When ScIn3S6 (I41/amd) is calculated with r2SCAN+rVV10, the bulk modulus B is 60 GPa.
We ran r2SCAN+rVV10 on VAcO4 (P2_1/c) and found that its bulk modulus B is 103 GPa.
We ran r2SCAN+rVV10 on RbBa2P5O15 (Pc) and found that its bulk modulus B is 47 GPa.
When GaSc3O6 (R-3) is calculated with r2SCANh, the calculated E_gap is 5.95 eV.
We ran Boltzmann equation in r2SCAN on AlHg2AgS4 (I-42m) and found that its r2SCAN Boltzmann-equation mean phonon linewidth relative to frequency at room temperature is 8.29 %.
When Ni16La7 (I-42m) is calculated with r²SCAN, the mass density is 8.38 g/cm³, the energy above the convex hull of competing phases is -16 meV atom⁻¹, the cohesive energy per atom is 4.70 eV per atom and the electronic DOS g(EF) is 0.56 per eV per atom.
We ran r²SCAN on FeAg2SiS4 (Pmn2_1) and found that its net magnetization is 0.00 μB per atom.
We ran r2SCAN+rVV10 on CoNi2Se4 (Cm) and found that its maximum atomic magnetic moment μ_max is 0.73 μB, its magnetization is 0.01 T and its absolute spin polarisation at the Fermi level is 33 %.
We ran HSE on InScS3 (I4_1/amd) and found that its calculated Eg^dir is 2.43 eV and its calculated band gap with SOC is 2.40 eV.
When Ga3Co13 (Amm2) is calculated with r²SCAN, the bulk modulus B is 185 GPa.
We ran r²SCAN on Ca2CdP2 (Cmc21) and found that its bulk modulus B is 53 GPa.
When SrNi2(PO4)2·2H2O (C2/m) is calculated with r2SCAN+U, the mean atomic volume is 9.5 Å^3/atom. When it is measured, the volume is 9.52 Å³/atom (296 K, diffraction).
When ZnPd3 (P4/mmm) is calculated with r²SCAN, the shear modulus G is 54 GPa and the elastic modulus (E) is 146 GPa.
When ordered ZnSe0.2S0.8 (I-4m2) is calculated with r²SCAN, the bulk modulus B is 76 GPa.
When PtS (R-3m) (spin-orbit: if heavy) is calculated with the Boltzmann equation for a metal (r2SCAN, scaled by Ziman's formula, with PBEsol's spin-orbit correction), the phonon contribution to the resistivity at 77 K from Ziman's formula with the r2SCAN functional and any spin-orbit coupling (SOC) correction is 3.80 uOhm cm.
When ZrSeS (P3m1) is calculated with r2SCAN+D4, the a-axis lattice thermal conductivity at room temperature (r2SCAN, phonon BTE) is 11.96 W/(m·K), the lattice contribution to the thermal conductivity along b at room temperature (Boltzmann transport, r2SCAN meta-GGA) is 11.96 W/(m·K), the r2SCAN BTE lattice thermal conductivity along c at room temperature is 1.92 W/(m·K), the 4ph scattering rate Γ_4ph normalised by the total rate for heat-carrying modes at room temperature (BTE with r2SCAN force constants) is 7.5 %, the Λ50 at room temperature (phonon BTE, r2SCAN) is 57.6 nm and the directionally averaged lattice thermal conductivity κl at room temperature for a monoisotopic composition (Peierls–Boltzmann equation, r2SCAN) is 8.77 W/(m·K).